First-principles data

| Formula | Symmetry | System | experiment | Theory | Remark | Result |
|---|---|---|---|---|---|---|
| tetragonal niobium pentoxide (Nb2O5) | I4/mmm, tetragonal | - | Nb2O5 (monoclinic): formation enthalpy = -1897 kJ/mol (298 K) | PBE | doubtful: it includes the strain energy of another functional's geometry | formation energy per atom -2.58 eV/atom |
| rhombohedral Li3CaMnAs3 | R-3, rhombohedral | - | - | r2SCAN | - | net magnetization 0.00 Bohr magnetons per atom |
| monoclinic ordered Sn0.25Ge0.25Si0.5O2 | C2, monoclinic | -0.8% axial strain in the [100] direction | - | PBE+D3(BJ) | - | hole eff. mass (directional harmonic avg.) 2.775 m₀ |
| hexagonal Zr6BiSb | P-6m2, hexagonal | - | - | RPBE | - | cell volume per atom 23.4 Å3/atom |
| Fe3Co4Pt | Cmmm | +2.4% uniaxial strain along [001], other dimensions held | - | PBEsol | - | nearest-neighbor distance averaged over all atoms 2.451 Å; smallest first-neighbour distance of platinum 2.483 Å; maximum first-shell bond length around platinum 2.718 Å |
| orthorhombic ordered Ni2Ge0.5Si0.5 | Pmn21, orthorhombic | +1% axial strain in the [010] direction | - | PBEsol | - | calculated electronic band gap 0.00 eV |
| rhombohedral AgMg | R-3m, rhombohedral | - | - | PBEsol | - | lowest zone-centre optic mode frequency (negative when imaginary) 121.5 cm-1 |
| perovskite potassium tantalate | - | - | volume = 12.69 Å³/atom (298 K, diffraction) | MACE-MPA-0 (machine-learned potential) | - | cell volume per atom 13.1 Å3/atom |
| hexagonal cesium magnesium iodide (CsMgI3) | P63/mmc, hexagonal | - | - | r²SCAN+rVV10 | - | hole eff. mass (directional harmonic avg.) 0.984 m₀ |
| cuprite cuprous oxide | - | under uniaxial strain of +3% in the [111] direction, other dimensions fixed | unstrained Cu2O (cuprite, Pn-3m): band gap = 2.17 eV | HSEsol | - | calculated electronic band gap 1.92 eV |
| rhombohedral Ba2Zr2V3O12 | R-3, rhombohedral | - | - | PET-OMat-S (machine-learned potential) | without LO-TO splitting | highest Γ-point phonon frequency 701 cm-1 |
| Cd3MnS4 | Pmm2 | - | - | PBE | - | net magnetization 0.00 Bohr magnetons per atom |